MACE-MPA-0 (machine-learned potential) predicts that In4PSb3 [Pmm2] (+3.6% uniaxial strain parallel to [001]) has a volume per atom of 33.7 Å³ per atom.

DFT-LDA predicts that a nanosheet of SiV2MoO10 (uniaxial strain of +3% in the sheet plane, transverse to the shortest primitive vector) has an ionization potential of 8.45 eV.

DFT (PBE) predicts that Ni3Bi4 [C2/m] (ε_biax = +2% in the (001) plane) has a computed band gap of 0.00 eV.

DFT (PBEsol) gives CuPt-ordered In2AsSb [R3m] (ε_biax = +1% in the (10-10) plane) a total energy per atom referenced to zero strain of 1.616 meV per atom and a direction-averaged in-plane stress σ_ip (positive for tension) of 0.846 GPa.

PET-MAD-S 1.6 (machine-learned potential) gives potassium tetrafluoroaluminate [I-4m2] a volume per atom of 15.3 Å³ per atom. As measured, KAlF4 (P4/mbm) has a volume of 13.06 Å³/atom (diffraction).

SevenNet-l3i5+D3(BJ) (machine-learned potential) predicts that Li2BiF5 [I4/m] has a volume per atom of 15.2 Å³ per atom.

HSE06 hybrid DFT predicts that perovskite Ti3AlN (+1% uniaxial strain parallel to [110]) has a computed band gap of 0.00 eV.

DFT (PBE) gives wurtzite silicon carbide a unit-cell parameter a of 3.097 Å, a c-axis lattice parameter of 5.083 Å, a ρ of 3.155 g/cm3 and an average nearest-neighbor distance ⟨d_NN⟩ of 1.896 Å. Measurements on it find a = 3.076, c = 5.048 Å (wurtzite, 298 K) and a density of 3.2 g/cm³ (2H wurtzite, single crystal, X-ray density, X-ray diffraction).

vdW-DF-C09 gives HfPtS4 [P2/m] a computed minimum direct energy gap of 0.792 eV.

EAM (force field) predicts that Fe2Co2Pd [I4mm] (remark: doubtful: it relaxed to a cell whose proportions differ from the given one's by over 8%) has a volume per atom of 12.0 Å³ per atom.

DFT (PBEsol) predicts that ilmenite-type manganese metastannate (pressurized to 9 GPa) has a maximum site-projected spin moment of 4.273 μB.

GW (G0W0 from PBE) predicts that CuAu-ordered Ga2PAs [P-4m2] (+1% biaxial strain in the (001) plane) has a computed band gap of 1.15 eV. When unstrained Ga2PAs (alloy, F-43m) is measured, the band gap is 2.0 eV (300 K).

MS2 predicts that Sb2CuSn [Fm-3m] has an average Fermi velocity of 9.471 10⁵ m/s.

DFT (PBE) predicts that titanium nitride [Fm-3m] (in the HfN lattice) has an elastic stiffness c44 of 127.8 GPa, a VRH Poisson's ratio of 0.155, a longitudinal wave speed c_L in a polycrystal of 7.275 km s⁻¹, a transverse sound velocity v_t of the polycrystalline aggregate of 4.646 km s⁻¹ and a Θ_D (elastic) of 670.5 K. In the lab, unstrained TiN (B1, Fm-3m) shows a Debye temperature of 636 K (calorimetric, computed per mole of metal atoms, not per mole of all atoms, low-temperature specific heat). In the lab, unstrained TiN (cubic, Fm-3m) shows a Poisson's ratio of 0.19.

DFT-LDA predicts that ScYAlN3 [I4mm] has a harmonic average of the effective mass of holes over crystal directions of 0.389 mₑ.

DFT (PBEsol) predicts that chalcopyrite ZnGeAs2 [I-42d] (+3% biaxial strain in the (001) plane) has a total energy per atom referenced to zero strain of 11.96 meV per atom and a direction-averaged in-plane stress σ_ip (positive for tension) of 2.807 GPa.

PET-MAD-S 1.6 (machine-learned potential) predicts that PbAlS2F [P4/mmm] (+6.75% shear strain between [001] and [100]) has a total energy per atom referenced to zero strain of 14.59 meV per atom and a shear stress component of 3.970 GPa.

DFT (PBE) gives LaBiAl2O6 [R32] (ε_biax = -1.5% in the (0001) plane) an average electron effective mass of 0.33 mₑ.

HSE06 hybrid DFT gives a nanosheet of germanium selenide (uniaxial strain of -1% in the sheet plane, transverse to the shortest primitive vector) a CBM depth below vacuum of 3.19 eV.

DFT (PBE) predicts that KNaLi2Se2 [P4mm] (ε_biax = +1% in the (001) plane) has a computed band gap of 2.15 eV.

DFT (PBEsol) predicts that Si5Ge7 [C2] has a volume per atom of 19.2 Å³ per atom.

rev-vdW-DF2 gives molybdenum diarsenide [I4/mmm] a volume per atom of 16.6 Å³ per atom. When MoAs2 (C2) is measured, the volume is 16.77 Å³/atom (diffraction).

optB88-vdW predicts that tungsten mononitride [P6_3/mmc] has a volume per atom of 10.2 Å³ per atom. In experiments on WN (P-6m2), the volume is 10.23 Å³/atom (diffraction).

r2SCAN meta-GGA predicts that TiNbSi2 [Pmmm] (+3% uniaxial strain along [010]) has a density of states within about 0.2 eV of the Fermi energy of 0.558 states/eV per atom, an average Fermi velocity of 4.876 10⁵ m/s, a total energy per atom referenced to zero strain of 6.124 meV per atom and a σ (uniaxial, tension positive) of 4.277 GPa.

r2SCAN meta-GGA predicts that TiReSe4 [P-6m2] (remark: doubtful: it includes the strain energy of another functional's geometry) has a formation energy of -0.66 eV per atom.

DFT (PBEsol) gives Al2PAs [R3m] (+3% biaxial strain in the (0001) plane) a static relative permittivity of 11.5.

DFT (PBE) gives In2Ga3Sb5 [R3m] a formation energy of -0.13 eV per atom.

DFT (PBE) gives Pb2Ge [Fm-3m] a volume per atom of 31.2 Å³ per atom.

DFT (PBEsol) gives HfTa [Cmmm] a transverse sound velocity v_t of the polycrystalline aggregate of 1.554 km s⁻¹ and a Θ_D (elastic) of 195.1 K. As measured, HfTa (alloy, Im-3m) has a Debye temperature of 146.5 K (calorimetric, T^3 term of low-temperature heat capacity).

WC predicts that samarium monosulfide [Fm-3m] (+2% uniaxial strain parallel to [110]) has a density of states within about 0.2 eV of the Fermi energy of 3.905 states/eV per atom, an average Fermi velocity of 0.526 10⁵ m/s, a spin polarisation in the vicinity of the Fermi level of 95.64 % and a maximum site-projected spin moment of 5.635 μB.

DFT-LDA gives Mo4S5Se3 [Pm] (Pm ordering, 35% unlike pairs) a computed band gap of 0.66 eV.

DFT (PBE) gives Co2Cu3Al3 [P-6m2] (on the lattice of Rh2Cu3Al3) an average nearest-neighbor distance ⟨d_NN⟩ of 2.453 Å and an average nearest-neighbor distance at the 11-coordinate Co site of 2.623 Å.